Calculated properties

We ran GGA-PBE on a neutral vacant tellurium site (next to 2 In and 1 Sb) in a sheet of InSbTe3 (20-atom cell, from the pure elements) (remark: doubtful: it includes the strain energy of another functional's geometry) and found that its ΔEf is 1.07 eV. When WMo2VO8 [Cm] is calculated with r²SCAN (remark: doubtful), the density of electronic states g(E) within roughly 0.4 eV on either side of the Fermi level is 0.163 states/eV per atom. When BaSrTi2O6 [I4mm] is calculated with GGA-PBE, the ρ_calc is 5.398 g/cm3, the avg. NN distance rNN is 2.082 Å, the length of lattice vector a is 5.607 Å, the c lattice constant is 8.155 Å, the average distance from Ba to its 12 nearest neighbors is 2.832 Å and the average distance from Sr to its 12 nearest neighbors is 2.834 Å. We ran MACE-MPA-0 (machine-learned potential) on rhombohedral potassium niobium oxide and found that its volume per atom is 13.7 A^3/atom. Experimentally, KNbO3 (P4mm) has a volume of 12.98 Å³/atom (diffraction). When a neutral vacant palladium site in iridium platinum palladium silicide IrPt2PdSi4 [Pm, monoclinic] (under +2% of biaxial strain in the (001) plane (on the ordered crystal's own axes), 32-atom cell) is calculated with GGA-PBE, the density of electronic states g(E) within roughly 0.4 eV on either side of the Fermi level is 0.258 states/eV per atom. We ran PBE+D3(BJ) on neutral gallium on the arsenic site (next to 1 B) in GaBAs2 [R3m, rhombohedral] (28-atom cell, from the pure elements) (remark: doubtful: it includes the strain energy of another functional's geometry) and found that its ΔEf is 1.45 eV. We ran GGA-PBEsol on phosphorus replacing nitrogen (next to 3 Hf and 3 Zr) in HfZr2CN2 [P3m1, trigonal] (25% P) and found that its density of electronic states g(E) within roughly 0.4 eV on either side of the Fermi level is 0.288 states/eV per atom. When the (111) facet of RhAl3 intermetallic [Pm-3m, cubic] (4.4 Å film) is calculated with GGA-PBE, the density of electronic states g(E) within roughly 0.2 eV on either side of the Fermi level is 0.356 states/eV per atom. We ran GGA-PBE on the (100) surface of WMo2Ni2 [C2/m] (4.0 Å film) and found that its avg. NN distance rNN is 2.563 Å, its slab thickness d between the centres of the outermost atoms is 2.314 Å and its min. internuclear distance is 2.555 Å. When gallium replacing aluminum in scandium aluminum nitride ScAlN2 [C2/m, monoclinic] (under +1% of biaxial strain in the (001) plane ({311} on the underlying cubic axes), 1 in 8) is calculated with mBJ, the calculated width of the largest electronic gap close to EF is 1.789 eV and the calculated energy gap between occupied and unoccupied states is 1.789 eV. When eta-AuSn4(001) surface [Ccce, orthorhombic] (13.0 Å film) is calculated with optB88-vdW (remark: doubtful: it includes the strain energy of another functional's geometry), the γ_surf is 0.54 J/m2. When the (010) facet of IrCu2Al3 intermetallic [Cmmm, orthorhombic] (18.8 Å film) is calculated with r²SCAN, the density of electronic states g(E) within roughly 0.2 eV on either side of the Fermi level is 0.300 states/eV per atom. We ran WC on PbSbS2Br(100) surface [C2/m, monoclinic] (6.8 Å film) and found that its conduction band minimum below the vacuum level is 4.63 eV. We ran GGA-PBEsol on SnGeN2(010) surface [Ima2, orthorhombic] (3.9 Å film) and found that its conduction band minimum below the vacuum level is 4.11 eV. We ran LDA on Pt2GeSi(100) surface [Pmn21, orthorhombic] (3.6 Å film) and found that its density of electronic states g(E) within roughly 0.2 eV on either side of the Fermi level is 0.507 states/eV per atom. We ran r2SCAN+rVV10 on Ge3SSeTe [P3m1, trigonal] and found that its conduction-band effective mass is 0.28 m₀.